DFT results

Within DFT-LDA, spinel ZnGa2O4 (Fd-3m) (-0.5% uniaxial strain along [111]) is found to have a calculated lowest direct bandgap of 2.684 eV.

Within HSE03, InAlN2 (No. 26) ((010)-plane biaxial strain: -1.6%) is found to have a calculated lowest direct bandgap of 2.357 eV. Experimentally, Al0.5In0.5N (alloy, wurtzite, P63mc) has an optical gap of 2.56 eV (film, sputtered on sapphire, degenerate n-type 10^20-10^21 cm-3, Burstein-Moss shifted).

AgCu2SbTe4 (No. 121) ((110)-plane biaxial strain: +0.75%) was studied in HSE06 hybrid DFT (remark: doubtful), where its calculated lowest direct bandgap equals 0.303 eV.

Within RS-DDH, chalcostibite copper antimony disulphide (No. 62) (-0.8% [010] uniaxial strain) is found to have a calculated lowest direct bandgap of 1.575 eV. Measurements on unstrained CuSbS2 (Pnma) find a smallest direct gap of 1.45 eV (powder, diffuse reflectance).

lithium indium ditelluride (LiInTe2) (No. 164) (external pressure of 6 GPa) was studied in MGGAC, where its calculated lowest direct bandgap equals 1.863 eV. In the lab, LiInTe2 (chalcopyrite, I-42d) at ambient pressure shows a band gap of 1.46 eV.

Na2Ag3Br5 (No. 12) was studied in DFT (PBEsol), where its calculated lowest direct bandgap equals 1.443 eV.

Rb2AuCl (No. 166) was studied in DFT (PBEsol), where its calculated lowest direct bandgap equals 3.002 eV.

Within CAM-B3LYP, HgZn2Te3 (No. 44) is found to have a calculated lowest direct bandgap of 3.615 eV.

LiFeO3 (R-3) was studied in BEEF-vdW, where its calculated lowest direct bandgap equals 1.059 eV.

Within DD-RSH-CAM, CdZnSe2 (No. 160) is found to have a calculated lowest direct bandgap of 1.946 eV. In experiments on CdZnSe2 (alloy, F-43m), the band gap is 2.1 eV (experimental value quoted from Adachi's 2009 compilation).

Within HSE06 hybrid DFT, In2ScGaN4 (No. 160) is found to have a calculated lowest direct bandgap of 2.430 eV.

CsScSe2 (No. 160) was studied in DFT-LDA, where its calculated lowest direct bandgap equals 1.617 eV.

Within DD-RSH-CAM, BeCd2ZnS4 (No. 160) (+2.4% [11-20] uniaxial strain) is found to have a calculated lowest direct bandgap of 3.102 eV.

antifluorite dicalcium germanide ((001)-plane biaxial strain: +0.75%) was studied in LC-ωPBE, where its calculated lowest direct bandgap equals 5.062 eV.

Rb3RhH6 (No. 225) was studied in HSE06 hybrid DFT, where its calculated lowest direct bandgap equals 4.592 eV.

Within DFT (PBEsol), Pb4S2SeTe (No. 99) is found to have a calculated lowest direct bandgap of 0.367 eV.

ZnSnSeO6 (P312) (on the lattice of CdSnSeO6) was studied in DFT (PBEsol), where its calculated lowest direct bandgap equals 0.760 eV.

Ca2AuP (No. 225) was studied in revM11, where its calculated lowest direct bandgap equals 4.233 eV.

MgHfF6 (No. 225) was studied in HISS, where its calculated lowest direct bandgap equals 10.86 eV.

InAl3N4 (No. 156) was studied in DFT (PBEsol), where its calculated lowest direct bandgap equals 1.405 eV.

Within HISS+SOC, Ga3Al4Sb7 (R3m) is found to have a calculated lowest direct bandgap of 1.202 eV.

AsS2 (No. 12) was studied in HSEsol, where its calculated lowest direct bandgap equals 1.952 eV.

Within PBE0, SbSeCl (No. 156) is found to have a calculated lowest direct bandgap of 1.982 eV.

K2TlVSe4 (No. 121) (-1% [001] uniaxial strain) was studied in WC, where its calculated lowest direct bandgap equals 1.229 eV.

Within r2SCAN+D3(BJ), Se (P3121) (remark: doubtful: it relaxed to a cell whose proportions differ from the given one's by over 8%) is found to have a calculated lowest direct bandgap of 1.270 eV. Measurements on it find a smallest direct gap of 1.95 eV (at an unstated temperature).

Within HSE06 hybrid DFT, La4Te3SeS3 (No. 5) is found to have a calculated lowest direct bandgap of 2.594 eV.

Li2HgSiSe4 (No. 82) was studied in HSE06 hybrid DFT, where its calculated lowest direct bandgap equals 2.934 eV.

ScInN2 (P2/m) was studied in HSE06 hybrid DFT, where its calculated lowest direct bandgap equals 2.769 eV and its harmonic mean of the directional hole effective masses equals 0.591 mₑ.

Within HSE06 hybrid DFT, B2PSb (No. 26) is found to have a calculated lowest direct bandgap of 1.133 eV.

Mo2WSe6 (No. 8) was studied in rVV10, where its calculated lowest direct bandgap equals 0.981 eV.

Within GW (G₀W₀@HSE06), barium monoxide (BaO) (No. 176) is found to have a calculated lowest direct bandgap of 3.044 eV. When BaO (NaCl type, Fm-3m) is measured, the smallest direct gap is 3.98 eV (single crystal, 2 K, direct gap at X point).

Within DFT (PBEsol), In2GaAl2Sb5 (I-4m2) is found to have a calculated lowest direct bandgap of 0.280 eV.